Formula & Space group & System & Functional & Remark & Result & experiment \\
\hline
tetragonal PrTeCl & P4/nmm & - & DFT-PBEsol & - & unit-cell parameter a 4.399 Å; lattice parameter c 8.119 Å; D_calc 6.424 g/cm³; avg. NN distance rNN 3.029 Å; shortest nearest-neighbor distance 2.927 Å & - \\
(101̄0)-oriented trigonal MgRh₃In₂ surface & P3̄m1 & 7.7 Å thick film & DFT-PBEsol & - & surface energy 2.00 J m⁻² & - \\
rhombohedral IrPd₂Sn₄ & R3̄m & - & DFT-r2SCAN & - & unit-cell parameter a 4.211 Å; lattice parameter c 28.67 Å; D_calc 9.953 g/cm³; avg. NN distance rNN 2.688 Å; shortest nearest-neighbor distance 2.664 Å & - \\
Mg2HgZnS4 & I-42m & (100) surface, 11.3 Å film & HISS+SOC & - & ionisation energy 6.83 eV & - \\
tetragonal RuAuZn₂ & P4/mmm & - & optB88-vdW & - & near-Fermi-level density of states (DOS, window half-width ≈ 0.4 eV) 0.414 states/eV per atom & - \\
orthorhombic GaAl₂As₃ & Cmc2₁ & neutral Ga vacancy defect (VGa), 72-atom simulation cell & r2SCAN+D4 & doubtful: the moment doesn't fit the electron count, so bands are partly filled on this k-mesh & M_tot per cell 2 μB; largest single-site spin moment (m_max) 0.345 μB & - \\
(010)-oriented monoclinic Pb₄SnSe₂Te₃ surface & C2/m & 8.9 Å thick film & DFT-HSE06 & - & computed band gap 1.39 eV & - \\
(100)-oriented tetragonal Ag₂Sn surface & I4/mmm & 5.5 Å thick film & r2SCAN+SOC & - & workfunction 3.97 eV & - \\
orthorhombic BaIn₂S₂Se₂ & Cccm & N dopant on a S site (NS), 1-in-8 replacement & SCAN+rVV10 & - & M_tot per cell 1 μB; largest single-site spin moment (m_max) 0.601 μB & - \\
monoclinic CuRu₅Pt₂Zn₂ & C2 & - & PET-OMAD-S (machine-learned potential) & - & θD^el 376.3 K & - \\
Hf2Ge & I4/mcm & Pd substituting for Ge, 25% Pd & DFT-HSE06 & - & near-Fermi-level density of states (DOS, window half-width ≈ 0.4 eV) 0.513 states/eV per atom & - \\
Cd2HfSnO6 & R3 & Bi substituting for Sn, 1 in 4 & r2SCAN+rVV10 & doubtful & M_tot per cell 0.926 μB & - \\
Zr2VCo3 & P63/mmc & - & AM05 & - & near-Fermi-level density of states (DOS, window half-width ≈ 0.4 eV) 1.125 states/eV per atom & - \\
tetragonal ZrNb₅Mo₁₀ & I4₁/amd & far configuration & DFT-HSE06 & doubtful: it includes the strain energy of another functional's geometry & pair interaction energy (negative = attractive) 0.111 eV & - \\
monoclinic Ag₂CO₃ & - & Sb dopant on an Ag site (SbAg), 1-in-12 replacement & DFT-PBEsol & - & computed largest eigenvalue gap in the neighborhood of the Fermi level 0.496 eV; computed energy separation between the highest filled and lowest empty states 0.496 eV & undoped Ag2CO3 (monoclinic, P21/m): band gap = 2.5 eV \\
orthorhombic Sc₆Au₅Ag & Cmmm & - & DFT-PBEsol & - & volume 19.0 A^3/atom & - \\
(0001)-oriented trigonal Pd₂TeSe₆ surface & P3̄1m & 19.4 Å thick film & HISS & - & near-Fermi-level density of states (DOS, window half-width ≈ 0.2 eV) 0.312 states/eV per atom & - \\
In2GaBSb4 & Pmm2 & Cd substituting for In, 1 in 8 & DFT-r2SCAN & - & energy of substitution 0.42 eV & - \\
tetragonal ScCo₄Al₈ & I4/mmm & neutral Al vacancy defect (VAl) (next to 5 Al, 4 Co and 1 Sc), 26-atom supercell, referenced to the pure elements & SCAN+rVV10 & doubtful: it includes the strain energy of another functional's geometry & formation enthalpy 2.47 eV & - \\
trigonal Ba₂Ag₆In & P3̄m1 & - & DFT-r2SCAN & - & near-Fermi-level density of states (DOS, window half-width ≈ 0.2 eV) 0.430 states/eV per atom & - \\
In2S2Se & R-3m & - & MACE-MPA-0+D3(BJ) (machine-learned potential) & - & G_VRH 24.70 GPa; Young's modulus E in the Hill approximation 63.36 GPa; elastic stiffness coefficient c11 112.0 GPa; elastic stiffness coefficient c12 45.87 GPa; elastic stiffness coefficient c13 24.03 GPa; elastic stiffness coefficient c33 57.75 GPa & - \\
(112̄0)-oriented hexagonal PtPd₃ surface & P6̄m2 & 5.5 Å thick film & HSEsol & doubtful: it includes the strain energy of another functional's geometry & surface energy 1.95 J m⁻² & - \\
(112̄0)-oriented rhombohedral BaPdAgZn surface & R3m & 11.2 Å thick film & rev-vdW-DF2 & - & workfunction 3.30 eV & - \\
rhombohedral In₆GaN₇ & R3̄ & neutral In vacancy defect (VIn), 28-atom simulation cell & DFT-PBEsol & - & near-Fermi-level density of states (DOS, window half-width ≈ 0.4 eV) 0.482 states/eV per atom & - \\
(100)-oriented orthorhombic K₂CuNbSe₄ surface & Fddd & 7.1 Å thick film & DFT-r2SCAN & - & avg. NN distance rNN 2.602 Å; film thickness measured between the outermost atomic centers 6.132 Å; shortest nearest-neighbor distance 2.290 Å & - \\
tetragonal Ta₂Se & P4/nmm & - & r2SCAN+D3(BJ) & - & unit-cell parameter a 3.367 Å; lattice parameter c 9.918 Å & a = 3.375, c = 9.832 Å (diffraction) \\
(100)-oriented tetragonal Mg₂LaPd₂ surface & I4/mmm & 10.3 Å thick film & DFT-r2SCAN & - & avg. NN distance rNN 2.751 Å; film thickness measured between the outermost atomic centers 8.568 Å; shortest nearest-neighbor distance 2.594 Å & - \\
monoclinic Au₃Cu₇ & C2/m & - & DFT-HSE06 & - & computed band gap 0.00 eV & - \\
(010)-oriented orthorhombic SrAg₂GaSn surface & Imm2 & 9.0 Å thick film & r2SCAN+SOC & - & workfunction 3.65 eV & - \\
tetragonal SrZn₂GeSi & I4mm & neutral antisite Ge on the Si sublattice (GeSi), 25-atom simulation cell & DFT-PBEsol & - & near-Fermi-level density of states (DOS, window half-width ≈ 0.4 eV) 0.227 states/eV per atom & - \\
Fe3PtNi2 & P4/mmm & (110) surface, 5.5 Å film & PBEsol+DMFT & - & computed band gap 0.00 eV & - \\
NiBiF5 & C2/c & - & r2SCAN+rVV10 & not the ground state & largest single-site spin moment (m_max) 1.756 μB & - \\